At the HSE06@PBE level, Ge3Si3N8 (space group C2) (shear strain of +1.5% between the [010] and [001] directions) shows a computed band gap Eg of 4.67 eV.

At the PET-MAD-S 1.6 (machine-learned potential) level, AgNiAsCl (space group R3m) (-0.75% isotropic strain within the (0001) plane) shows a V/N of 17.9 Å³ per atom.

At the DFT (PBEsol) level, Fe3Co8Pd (space group P2/m) (+1% isotropic strain within the (010) plane) shows a density of states N(E) averaged over approximately EF ± 0.4 eV of 1.106 states/eV per atom, a spin polarization near EF of -47.12 %, a largest local spin magnetic moment μ_spin of 2.626 μ_B, a strain energy of 1.540 meV atom⁻¹ and a direction-averaged in-plane stress σip (positive for tension) of 2.221 GPa.

At the DFT (PBE) level, tungsten (W) (space group Im-3m) (biaxially strained by -4.5% in the (001) plane, cell otherwise fixed) shows an average nearest-neighbor distance ⟨dNN⟩ of 2.673 angstrom, a shortest W–neighbor distance in the first coordination shell of 2.673 angstrom and a distance from W to its farthest first-shell neighbor of 2.673 angstrom.

At the PBE0@PBE level, 3R-molybdenum disulphide (space group R3m) (P = 1 GPa) shows a computed band gap Eg of 1.80 eV.

According to PBE+D3, KLaSn2O6 (space group P4/mmm) (+1% uniaxial deformation along [001]) has an average electron effective mass of 0.19 m_0.

According to r2SCAN meta-GGA, CdScInO4 (space group R3m) has an average electron effective mass of 0.27 m_0.

At the DFT (PBE) level, C15 NbCo2 shows a density of states N(E) averaged over approximately EF ± 0.2 eV of 1.647 states/eV per atom.

At the DFT (PBEsol) level, Li2InSn (space group Fm-3m) (at 4 GPa) (remark: doubtful) shows an avg. Fermi velocity vF of 11.70 10⁵ m/s.

At the MACE-MPA-0 (machine-learned potential) level, ZnCdTe2 (space group R3m) (+0.75% isotropic strain within the (0001) plane) shows a strain energy of 0.849 meV atom⁻¹ and a direction-averaged in-plane stress σip (positive for tension) of 0.541 GPa.

According to r²SCANh, Sr2ZrTiO6 (space group I4/m) has a computed band gap Eg of 3.99 eV.

According to DFT (PBEsol), CdZnGa4O8 (space group F-43m) (remark: without LO-TO splitting) has a highest Γ-point phonon frequency of 737 cm⁻¹.

According to LDA+U, anatase (titanium dioxide) (-1.6% isotropic strain within the (100) plane) has an average electron effective mass of 0.60 m_0. In experiments on unstrained TiO2 (anatase, I41/amd), the electron mass is 1 m_e (smallest effective mass, slightly oxygen-deficient).

At the r2SCAN meta-GGA level, CoNi2Si6 (space group I4/mmm) (-1% isotropic strain within the (110) plane) shows a density of states N(E) averaged over approximately EF ± 0.2 eV of 0.138 states/eV per atom.

According to rSCAN, rhombohedral potassium niobate has a V/N of 12.9 Å³ per atom. Experimentally, KNbO3 (P4mm) has a volume of 12.98 Å³/atom (diffraction).

According to DFT (PBE), Ni3Cu5 (space group P2/m) (-0.75% biaxial strain in the (010) plane) has a lattice constant a of 4.360 angstrom, a b-axis length of 2.548 angstrom, a unit cell dimension c of 8.343 angstrom, a crystallographic density Dx of 8.985 g/cm3, an average nearest-neighbor distance ⟨dNN⟩ of 2.503 angstrom and a shortest Ni–neighbor distance in the first coordination shell of 2.497 angstrom.

At the MACE-MPA-0 (machine-learned potential) level, ScAlO3 (space group R3m) shows a compression modulus of 193 GPa. Experiment gives ScAlO3 (GdFeO3-type perovskite, Pnma) a bulk modulus of 218 GPa (isothermal, from high-pressure compression).

According to LAK, ErZnPb (space group F-43m) (remark: not the ground state) has a magnetic moment per atom of 0.91 Bohr magnetons per atom.

At the DFT-LDA level, Tm4MgHgS8 (space group F-43m) (remark: doubtful) shows a density of states N(E) averaged over approximately EF ± 0.4 eV of 2.085 states/eV per atom and a spin polarization near EF of -90.71 %.

At the PBE+U level, Ba2ZrMnO6 (space group Fm-3m) shows an E_form of -3.10 eV atom⁻¹.

According to DFT-LDA, ScGe2GaTe5 (space group P3m1) has a V/N of 25.9 Å³ per atom.

According to DFT (PBEsol), TaNb2C3 (space group R32) has a density of states N(E) averaged over approximately EF ± 0.2 eV of 0.798 states/eV per atom.

According to DFT (PBE), SrPtZn (space group Ima2) (+0.8% biaxial strain in the (001) plane) has a lattice constant a of 4.742 angstrom, a b-axis length of 7.948 angstrom, a unit cell dimension c of 7.296 angstrom, a crystallographic density Dx of 8.409 g/cm3, an average nearest-neighbor distance ⟨dNN⟩ of 2.769 angstrom and a shortest Zn–neighbor distance in the first coordination shell of 2.576 angstrom.

At the MACE-MPA-0 (machine-learned potential) level, ScIn3O6 (space group R3) (-2% uniaxial deformation along [0001]) shows a strain energy of 2.567 meV atom⁻¹ and a uniaxial stress σ (positive in tension) of -3.164 GPa.

According to SCAN, ZnCdAl (space group P4mm) (-3% uniaxial strain along [110], other dimensions held) has a computed band gap Eg of 0.00 eV.

At the DFT (PBEsol) level, CaMg2As2 (space group P-3m1) shows a C13 of 27.34 GPa, a C33 of 88.01 GPa, a C44 of 42.13 GPa, a Poisson's ratio (Hill) of 0.212, a longitudinal sound velocity vl (polycrystalline) of 5.490 km s⁻¹ and a transverse sound velocity vt of the polycrystalline aggregate of 3.319 km s⁻¹.

At the DFT-LDA level, InBiSe (space group P3m1) (+1.6% isotropic strain within the (0001) plane) shows a density of states N(E) averaged over approximately EF ± 0.4 eV of 0.527 states/eV per atom.

According to r2SCAN meta-GGA, cubic perovskite potassium nickel trifluoride (space group Pm-3m) (+1.5% isotropic strain within the (001) plane) (remark: not the ground state; without LO-TO splitting) has a highest Γ-point phonon frequency of 463 cm⁻¹. Experimentally, unstrained KNiF3 (cubic perovskite, Pm-3m) has a highest zone-centre phonon of 446 cm⁻¹ (infrared-active stretching mode, infrared spectroscopy).

According to PBE+D3(BJ), TaWSe2Te2 (space group P3m1) (-1.5% biaxial strain in the (0001) plane) has a lattice constant a of 3.376 angstrom, a unit cell dimension c of 26.74 angstrom, a crystallographic density Dx of 9.788 g/cm3, an average nearest-neighbor distance ⟨dNN⟩ of 2.643 angstrom, a shortest W–neighbor distance in the first coordination shell of 2.543 angstrom and a distance from W to its farthest first-shell neighbor of 2.713 angstrom.

According to r2SCAN meta-GGA, Ta2O5 (space group I4/mmm) has a V/N of 18.8 Å³ per atom. Experiment gives Ta2O5 (Pmmm) a volume of 12.73 Å³/atom (diffraction).

At the DFT-LDA level, hcp Co (space group P63/mmc) shows a magnetic moment per atom of 1.53 Bohr magnetons per atom. In the lab, it shows a saturation moment per atom of 1.7 μB (0 K).

At the r2SCAN meta-GGA level, Ge4SnS3Te2 (space group I4mm) shows an E_form of -0.07 eV atom⁻¹.